Computed values

With GGA-PBEsol, we obtain for Ti2N2S [I4/mmm] a volume of 16.4 Å³ per atom.
With GFN1-xTB (tight binding), we obtain for PbSi9 [Imm2] a volume of 23.5 Å³ per atom.
Calculations on α-ThSi2-type lanthanum digermanide [#141] (+1.5% strain applied along the [001] axis) with PET-MAD-S 1.6 (machine-learned potential) yield a volume of 23.6 Å³ per atom.
Calculations on monoclinic strontium acetylide with GGA-PBEsol yield a volume of 18.6 Å³ per atom. As measured, SrC2 (C2/c) has a volume of 19.25 Å³/atom (diffraction).
With GGA-PBEsol, we obtain for YZrB4 [#191] a volume of 10.9 Å³ per atom.
With PET-OMAD-S (machine-learned potential), we obtain for ZrSiSe [P4/nmm] a volume of 18.0 Å³ per atom. Measurements on it find a volume of 18.30 Å³/atom (diffraction).
Calculations on lanthanum diselenide (LaSe2) [#14] with r²SCAN yield a volume of 26.4 Å³ per atom.
With GGA-PBEsol, we obtain for V2PdC [#160] a volume of 11.5 Å³ per atom.